First-principles data

1. Hf14ZrTcO32 (P1): hybrid DFT (HSE06) calculated electronic band gap 3.69 eV
2. LiBiSi2O6 (C2/c): DD-r²SCANH with spin-orbit coupling calculated electronic band gap 5.99 eV
3. La2PdGe (P21/m): DFT (r2SCAN) calculated electronic band gap 0.00 eV
4. Bi8NiAl7(BO3)16 (C2): hybrid DFT (HSE06) calculated electronic band gap 3.38 eV
5. ordered Mg0.75Zn0.25Se (P-43m): hybrid DFT (HSE06) calculated electronic band gap 3.17 eV
6. KHS2O7 (P2_1/c): DFT (r2SCAN) calculated electronic band gap 6.33 eV
7. Cu2In2SeS3 (C2): DFT (r2SCAN) calculated electronic band gap 0.29 eV; vs observed: CuInSe0.5S1.5 (alloy, I-42d): band gap = 1.33 eV (film, 295 K, optical transmission)
8. holmium boride (HoB) (Cmcm): r²SCAN+D4 (remark: 4f levels left out) calculated electronic band gap 0.00 eV
9. lanthanum rhodium germanide (La2Rh3Ge) (R-3m): DFT (r2SCAN) calculated electronic band gap 0.00 eV
10. beryllium chromium oxide (BeCr2O4) (Pnma): hybrid DFT (HSE06) calculated electronic band gap 4.61 eV
11. Fe-Ga-Sn compound Fe5Ga3Sn2 (Cmcm): DFT (r2SCAN) calculated electronic band gap 0.00 eV
12. Cs2(SH)I (P2_1/m): hybrid DFT (HSE06) calculated electronic band gap 4.54 eV